When Ca3NSb (Pm-3m) is calculated with DFT (PBEsol), the calculated band gap E_g is 0.3 eV.

We ran BLYP on rhombohedral CaGeN₂ (R-3m) and found that its calculated band gap E_g is 0.9 eV.

We ran rigid-ion Morse (force field) on rhombohedral ordered Mg₀.₅Zn₀.₅O (R-3m) (-1.6% uniaxial strain along [1-100]) and found that its strain energy per atom is 2.080 meV per atom and its axial stress under uniaxial loading (tensile positive) is -4.494 GPa.

When L12 TiPd₃ is calculated with r2SCAN meta-GGA (remark: doubtful), the average DOS within approximately ±0.2 eV of the Fermi level is 0.327 states/eV per atom.

We ran DFT-LDA on tetragonal GaBP₂ (P-4m2) and found that its compression modulus is 124 GPa.

When A15 V₃Sn is calculated with LAK, the average DOS within approximately ±0.2 eV of the Fermi level is 1.125 states/eV per atom.

We ran PET-OMat-S (machine-learned potential) on tetragonal potassium lithium telluride (KLiTe) (P4/nmm) (+2% uniaxial strain along [001]) and found that its volume is 31 Å^3/atom. As measured, unstrained KLiTe (P4/nmm) has a volume of 30.12 Å³/atom (diffraction).

We ran DFT (PBEsol) on cubic lithium oxide (Li₂O) (Fm-3m) (-2% biaxial strain in the (001) plane) and found that its crystallographic density D_x is 2.146 g/cm3, its mean nearest-neighbour distance is 1.958 Å, its d_min(Li–first shell) is 1.958 Å, its longest Li bond length in the first coordination shell is 1.958 Å and its ε_⊥ (normal to the (001) plane) is 0.418 %. Experiment gives unstrained Li2O (Fm-3m) a density of 2013 kg/m³ (298 K).

When RbO3Br (R3m) (+1% biaxial strain in the (0001) plane, other dimensions held) is calculated with BLYP (remark: doubtful: it relaxed to a cell whose proportions differ from the given one's by over 8%), the strain energy per atom is 0.582 meV per atom and the average in-plane stress (tensile positive) is 0.422 GPa.

We ran DFT-LDA on cubic HfAu₂Zn intermetallic (Fm-3m) and found that its average DOS within approximately ±0.2 eV of the Fermi level is 0.394 states/eV per atom.

When TaNbC2 (P-6m2) is calculated with r2SCAN meta-GGA, the compression modulus is 291 GPa.

When TiP-type ZrAs (at 4 GPa) is calculated with DFT (PBEsol), the average DOS within approximately ±0.2 eV of the Fermi level is 0.286 states/eV per atom.

When tetragonal ordered Al₀.₅In₀.₅Sb (P-4m2) is calculated with DFT-LDA, the reciprocal of the direction-averaged inverse hole effective mass is 0.085 m0 and the mixing enthalpy with respect to F-43m AlSb and F-43m InSb is 7.158 meV per atom.

When otavite (CdCO3) (R-3c) (+0.75% uniaxial strain along [0001]) is calculated with rev-vdW-DF2, the calculated band gap E_g is 2.8 eV.

We ran DFT (PBEsol) on tetragonal TiAgGa₂ intermetallic (I-4m2) and found that its lowest zone-centre optic mode frequency (negative when imaginary) is 98.42 cm^-1, its phonon-limited basal-plane resistivity at 300 K is 38.10 μΩ cm, its phonon-induced electrical resistivity in the c direction at 300 K is 24.54 μΩ cm, its e-ph coupling constant is 0.594 and its mean free path of electrons at 300 K is 3.453 nm.

When rock-salt KF is calculated with DFT (PBEsol) (remark: doubtful), the reciprocal of the direction-averaged inverse hole effective mass is 2.635 m0.